Simulation summary

In experiments on In2O3 (R-3c), the volume is 12.61 Å³/atom (diffraction). When corundum-type In2O3 [R-3c] is calculated with PBEsol, the volume is 12.8 Å³/atom. When a slab cut parallel to the (001) plane of PdAs2 (about 9 Å thick, with bismuth in place of the outermost arsenic) is calculated with PBEsol, the density of states within about 0.2 eV of the Fermi level is 0.510 states/eV per atom. When a two-dimensional structure of ordered MoS0.5Se1.5 [P2/m] (2 monolayers) is calculated with PBE+D3(BJ), the ionization energy is 5.40 eV. We ran MS2 on MoRu2IrO8 [Pm] (remark: doubtful: it includes the strain energy of another functional's geometry) and found that its formation energy is -1.33 eV/atom.